Computed values

1. Ir$_2$AgAuSn$_8$ [#139]: r2SCAN meta-GGA V/N 23.2 A^3/atom
2. MoPt$_3$ [#139]: DFT (PBEsol) V/N 14.9 A^3/atom
3. Mg$_4$ZnO$_5$ [#139], (001)-plane biaxial strain: +1.2%: rigid-ion Morse (force field) V/N 9.6 A^3/atom
4. KPd$_2$H [#227]: r2SCAN meta-GGA V/N 17.2 A^3/atom
5. LaAgPdAu [#47]: r2SCAN meta-GGA V/N 21.2 A^3/atom
6. FePt$_2$Pd [#123]: r2SCAN meta-GGA (remark: not the ground state) V/N 14.5 A^3/atom
7. sodium germyl [#11]: DFT (PBEsol) (remark: doubtful: it relaxed to a cell whose proportions differ from the given one's by over 8%) V/N 13.2 A^3/atom
8. Cs$_2$RhClBr$_5$ [#107]: r2SCAN meta-GGA V/N 33.6 A^3/atom
9. Sr$_3$Bi$_2$O$_8$ [#166]: MS-B86bl V/N 17.7 A^3/atom
10. TiZr$_3$SSe$_7$ [#156]: rVV10 V/N 24.8 A^3/atom
11. HfCu$_3$S$_4$ [#215]: HISS V/N 22.3 A^3/atom
12. TaRhZn2 [P4mm]: DFT-LDA V/N 14.2 A^3/atom
13. Cd$_5$SSe$_3$Te [#160], [11$\bar{2}$0] axis strained uniaxially by -1.2%: DFT (PBEsol) V/N 28.4 A^3/atom
14. MgCd2Zn2Se5 [I-4m2]: PET-MAD-S 1.6 (machine-learned potential) V/N 25.8 A^3/atom
15. BaIrZnIn [#160]: r2SCAN meta-GGA V/N 26.2 A^3/atom
16. rock-salt cadmium(II) selenide: r²SCAN+SOC V/N 23.0 A^3/atom [experiment: CdSe (P63mc): volume 28.05 Å³/atom (diffraction)]